Calculated properties

Formula & Space group & System & Functional & Remark & Formation enthalpy [eV atom⁻¹] & experiment \\
\hline
SrCaTi$_2$O$_6$ & I$\bar{4}$2m, No. 121 & - & r²SCAN & - & -3.44 & - \\
KPb$_2$ & Fd$\bar{3}$m, No. 227 & - & vdW-DF-cx & doubtful: the k-mesh, or the interpolation on it, may be too coarse & -0.24 & - \\
MnP-type chromium monophosphide & Pnma, No. 62 & - & GGA-PBE & - & -0.56 & formation enthalpy = -124 kJ/mol (give or take 0.044, at 298 K, by chemical transport) \\
Al2B2N3P & Cm & - & GGA-PBEsol & - & -0.69 & - \\
Sn$_3$S$_4$Se$_2$ & C2/m, No. 12 & - & PBE+D3(BJ) & - & -0.49 & - \\
HfTiSi$_4$ & F222, No. 22 & - & PET-MAD-S 1.6 (machine-learned potential) & - & -0.48 & - \\
K$_2$TaNbO$_6$ & Fm$\bar{3}$m, No. 225 & - & GGA-PBEsol & - & -2.68 & - \\
Sn$_2$GeSi$_3$N$_8$ & Pm, No. 6 & - & PET-MAD-S 1.6+D3(BJ) (machine-learned potential) & - & -0.53 & - \\
Ge$_3$Si$_7$ & Imm2, No. 44 & - & GGA-PBE & - & 0.02 & - \\
TiO2 & P63/mmc & - & DFT-LDA & - & -3.17 & TiO2 (phase not stated): formation enthalpy = -3.246 eV/atom (298.15 K) \\
Na3AgTa2Sb2O12 & R3 & - & GGA-PBEsol & doubtful: it includes the strain energy of another functional's geometry & -2.05 & - \\
L12 TiNi3 & Pm-3m & - & GGA-PBEsol & - & -0.50 & TiNi3 (D024, P63/mmc): formation enthalpy = -140 kJ/mol \\
TiNb$_2$Co$_9$ & Cmmm, No. 65 & - & GGA-PBE & - & -0.20 & - \\
Au3AsS3 & R3c & - & GGA-PBEsol & - & -0.06 & - \\
Sn2SiGeO8 & Immm & - & GGA-PBEsol & - & -1.92 & - \\
aluminum orthophosphate & P2$_1$, No. 4 & - & r²SCAN & doubtful: it includes the strain energy of another functional's geometry & -2.90 & AlPO4 (phase not stated): formation enthalpy = -1733 kJ/mol (298 K) \\
D022 titanium trialuminide & - & - & GGA-PBE & doubtful: it includes the strain energy of another functional's geometry & -0.40 & formation enthalpy = -34 kcal/mol \\
HfZrTi$_6$O$_{16}$ & Pmmm, No. 47 & - & r²SCAN & - & -3.45 & - \\
HfTi$_2$NbO$_8$ & C222, No. 21 & - & GGA-PBE & - & -3.05 & - \\
CoNiGeSi & Pmc2$_1$, No. 26 & - & RPBE & doubtful: it includes the strain energy of another functional's geometry & -0.33 & - \\
L12 Pt3Fe & Pm-3m & - & r²SCAN & not the ground state; doubtful: it includes the strain energy of another functional's geometry & -0.28 & formation enthalpy = -82.78 kJ/mol (high-temperature direct synthesis calorimetry) \\
lanthanum yttrium oxide & C2/m, No. 12 & - & GGA-PBEsol & doubtful: it includes the strain energy of another functional's geometry & -3.53 & - \\
Co$_2$GeSi & C2/m, No. 12 & - & GGA-PBEsol & doubtful: it includes the strain energy of another functional's geometry & -0.44 & - \\
Al$_3$GaAs$_4$ & P$\bar{4}$3m, No. 215 & - & GGA-PBE & - & -0.45 & - \\
Fe$_3$Co$_2$Ni$_7$ & P2/m, No. 10 & - & r²SCAN & - & -0.12 & - \\
Y$_4$P$_2$Se$_3$ & P$\bar{4}$3m, No. 215 & - & PET-MAD-S 1.6 (machine-learned potential) & - & -1.47 & - \\
Nb8C3N3 & C222 & - & DFT-LDA & - & -0.98 & - \\
YH3O3 & P63/m & - & MACE-MPA-0 (machine-learned potential) & - & -2.10 & formation enthalpy = -1413 kJ/mol (298 K) \\
Si$_2$CGe & P$\bar{4}$m2, No. 115 & - & optB88-vdW & doubtful: it includes the strain energy of another functional's geometry & 0.27 & - \\
YTaBr2Cl6 & P1 & - & PET-OMat-S+D3(BJ) (machine-learned potential) & - & -1.85 & - \\
W$_2$MoReS$_8$ & - & nanosheet & GGA-PBEsol & - & -0.78 & - \\
BiSbMnFeO$_6$ & R3, No. 146 & - & GGA-PBEsol & - & -1.38 & - \\